At the hybrid DFT (HSE06) level, ZnAg₂Gd [C2/c] shows a calculated E_gap of 0.00 eV.

According to rev-vdW-DF2, NbBiFe₂O₆ [R3] has a ΔEf of -1.71 eV per atom.

According to DFT (PBEsol), LiLaSe2 [R-3m] has a volume of 24.9 Å3/atom.

At the DFT (PBEsol) level, CsPtO6I [P312] shows a volume of 17.6 Å3/atom.

According to DFT (PBEsol), ordered Cs₁.₅Rb₁.₅Bi [P3m1] ((0001) in-plane biaxial strain of +1.6%, no out-of-plane cell relaxation) has a calculated E_gap of 0.00 eV.

According to hybrid DFT (HSE06), NiSeO3 [Pnma] (-3% biaxial strain in the (001) plane) (remark: not the ground state) has a longest O bond length in the first coordination shell of 1.719 Å and a strain perpendicular to the (001) plane of 2.306 %.

According to PET-MAD-S 1.6 (machine-learned potential), Ti5Ir [C2/m] has a volume of 16.4 Å3/atom.

According to r²SCAN+D3(BJ), 1T-NbS₂ [P3̄m1] (P = 1.5 GPa) has a volume of 18.7 Å3/atom.

At the OFR2 level, OsV₂ [P3̄m1] shows a volume of 13.3 Å3/atom.

At the DFT (PBEsol) level, Cu₂Ba₂PSbF₂ [P4mm] shows a ΔEf of -1.73 eV per atom.

At the RPA@r²SCAN level, ordered AlAs₀.₈P₀.₂ [I4̄] shows a ΔEf of -0.69 eV per atom.

According to DFT (PBEsol), AgPt₂S₄ [P2/m] has a ΔEf of -0.36 eV per atom.

At the SG4 level, PtCa₈ [Fm3̄m] shows a bulk elastic modulus of 20 GPa.

According to DFT (PBEsol), PdCo₄Fe₅ [P4/mmm] has a mass per unit volume of 9.028 g/cm3, an avg. NN distance rNN of 2.439 Å, an a-axis length of 2.750 Å, a unit-cell edge length c of 15.11 Å and an average distance from the Pd site to its 8 nearest neighbors of 2.648 Å.

At the DFT (r2SCAN) level, Au₂PdTa₃ [P4/mmm] shows a N(E) within ~0.2 eV of EF of 0.614 states/eV per atom.

According to PET-OMAD-S (machine-learned potential), TlTeS [P2₁/c] has a volume of 27.7 Å3/atom.

At the rev-vdW-DF2 level, Ti₄SiC₅ [R3m] shows a N(E) within ~0.2 eV of EF of 0.590 states/eV per atom.

According to hybrid DFT (HSE06), CdAgY [C2/m] (remark: doubtful: it relaxed to a cell whose proportions differ from the given one's by over 8%) has a calculated E_gap of 0.00 eV.

According to PET-OMat-S (machine-learned potential), ordered Mg₀.₅Cd₀.₅Cl [R3̄m] (remark: doubtful: it includes the strain energy of another functional's geometry) has a ΔEf of -1.40 eV per atom.

In the lab, Bi2MgO6 (P42/mnm) shows an optical gap of 1.61 eV (diffuse reflectance). At the HSE12 level, Bi₂MgO₆ [P4₂/mnm] shows a calculated Eg^dir of 1.421 eV.

At the hybrid DFT (HSE06) level, W₃C [Pnma] shows a calculated E_gap of 0.00 eV.

According to HSE12s, BiSr₂SbO₄BrCl [Pm] has a calculated E_gap of 4.55 eV.

At the PBEsol+DMFT level, RhCaCl₆ [R3̄] shows a largest persistent d-electron local moment in the paramagnet of 0.521 Bohr magnetons, a maximum instantaneous local moment of a d shell of 1.365 Bohr magnetons and a quasi-particle mass in units of the bare band mass of 1.515.

According to DFT (r2SCAN), Ta2Co5NiAl4 [I4/mmm] has a N(E) within ~0.4 eV of EF of 0.529 states/eV per atom, a VRH shear modulus G of 116.1 GPa, a polycrystalline Young's modulus (Hill) of 293.9 GPa, an elastic stiffness c11 of 351.8 GPa, an elastic stiffness c12 of 129.6 GPa and an elastic stiffness c13 of 146.1 GPa.

At the PBEsol+DMFT level, Cu₂CoMo [P4/mmm] (in the MoCoNi₂ lattice) shows a calculated E_gap of 0.00 eV.

At the TM level, NiPtBa₂S₆ [Fm3̄m] shows a N(E) within ~0.2 eV of EF of 1.057 states/eV per atom.

According to EV93, W₂AlInO₈ [P3̄m1] has a median optical transition energy of 7.500 eV.

According to hybrid DFT (HSE06), Ba2GeSe4 [P21/m] has a ΔEf of -1.54 eV per atom.

At the SevenNet-l3i5 (machine-learned potential) level, LuLa₃Ba₃O₉ [R3] shows a ΔEf of -3.09 eV per atom.

At the optPBE-vdW level, In₃Pt₄Ge [I4/mmm] shows a volume of 18.2 Å3/atom.

At the DFT (LDA) level, In2Se [Fmm2] (at 3 GPa) shows a volume of 23.5 Å3/atom.

As measured, unstrained Cs2O (R-3m) has a smallest direct gap of 2.2 eV (powder, 4.2 K, optical absorption). At the r²SCAN+D3(BJ) level, anti-CdCl2-type Cs₂O (-1.5% (0001) biaxial strain) shows a calculated Eg^dir of 2.083 eV.